## Cd2O4Ti (Fd-3m, #227), (100) surface plane
r²SCAN results
surface energy: 0.87 J/m2

## SrCaMnO4 (I4mm)
r²SCAN results
density: 4.83 g/cm³
energy above competing phases: 18 meV/atom
cohesive energy: 5.42 eV/atom

## C3Hf2Zr2 (C2/c, #15)
r²SCAN results
calculated band gap: 0.00 eV

## Li2CdGeS4 (Pmn21)
r²SCAN results
density: 3.18 g/cm³
energy above competing phases: -10 meV/atom
cohesive energy: 3.49 eV/atom

## FeNb2Se10Ta (Pm, #6)
r2SCAN+rVV10 results
energy of formation: -0.72 eV/atom

## Ca5Pd2 (C2/c, #15), (100) surface plane
RPA, on RPBE's structures results
adsorption energy of H in the RPA: -0.41 eV

## Si2Ti2W (P4/mbm, #127)
GGA-PBEsol results
bulk modulus: 193 GPa

## CuAu-ordered GaInSb2, vanadium incorporated on the indium sublattice
the study of a defect (r2SCAN+rVV10, against HSE06's band edges) results
defect's formation energy in mid-gap, under the growth that favours it: 1.27 eV

## N6YZr4 (Cmcm, #63), dilute-limit Pr incorporation
r²SCAN results
heat of solution of Pr: -2.68 eV
heat of solution of Pr at saturation: 0.09 eV
change of volume by one atom of Pr: 4.6 Å³

## Mg2Pd5Te (Pbam, #55)
r²SCAN results
bulk modulus: 125 GPa

## In2IrSr (Cmcm, #63)
r2SCAN+rVV10 results
volume: 23.8 Å³/atom

## NiS3Sb (C2/m, #12)
HSE results
calculated band gap: 0.74 eV

## BiIn4Te3 (I4/mmm, #139), (101) surface plane
r2SCAN+rVV10 results
surface energy: 0.49 J/m2

## MnGe2Se4 (R-3m)
r²SCAN results
shear modulus: 18 GPa
Young's modulus: 46 GPa

## Mg3S2Se (Cc, #9)
r²SCAN results
net moment: 0.00 μB/atom

## Li2FeW2O8 (P-1)
r2SCAN+rVV10 results
calculated band gap: 0.68 eV

## O5Rb2Ti2 (C2/m, #12)
r2SCAN+U results
calculated least direct gap: 4.10 eV

## Zr2CuSi2 (C2/m), (311) surface
r2SCAN+rVV10 results
work function: 3.96 eV

## BaNpO4 (Pbcm, #57)
r2SCAN+U results
density: 7.61 g/cm³
energy above competing phases: -71 meV/atom

## luzonite-type AlAs4Ga3
r2SCAN+rVV10 results
density: 4.93 g/cm³
energy above competing phases: 4 meV/atom
cohesive energy: 3.61 eV/atom

## Ba2InNbO6 (Fm-3m)
HSE results
calculated least direct gap: 5.17 eV

## N2SrZn2 (P-3m1, #164)
HSE results
calculated band gap: 1.66 eV
expt.: band gap 1.6 eV (powder)

## Cd4GeSe6 (Cc, #9)
G0W0 from r2SCAN (with r2SCAN's spin-orbit coupling added) results
calculated least direct gap by G0W0 with spin-orbit coupling: 1.87 eV
calculated excess of the least direct gap over the band gap by G0W0 with spin-orbit coupling: 0.00 eV

## KC4O3N2H4Br (P2_1/c, #14)
r²SCAN results
calculated band gap: 3.58 eV

## B2 AlNi (Pm-3m, #221)
r2SCAN, from the Fermi surface results
mean plasma frequency: 7.34 eV

## LaMgNi2 (Pnma, #62)
r²SCAN results
adsorption energy of H by r2SCAN: -0.63 eV

## Ag4Cd8La (I4/mmm, #139)
r2SCAN+rVV10 results
density: 9.07 g/cm³
energy above competing phases: 10 meV/atom
cohesive energy: 2.30 eV/atom
states at Fermi level: 0.45 per eV per atom

## C2HfTa (I4_1/amd, #141)
r²SCAN results
volume: 11.7 Å³/atom

## Ni2Sn2Th (P4/nmm, #129), (100) surface plane, ISPIN = 1
r²SCAN results
work function: 4.16 eV

## TiAlGe (Cmcm)
r²SCAN results
energy of the cheapest swap of two unlike atoms: 0.04 eV

## V2AlC MAX phase (P63/mmc)
r²SCAN results
energy of formation: -0.59 eV/atom
expt.: formation enthalpy -188.3 kJ/mol (298 K, from measured equilibrium temperature)

## GaO32Ti15 (P-4m2, #115)
GGA-PBEsol results
energy of formation: -3.00 eV/atom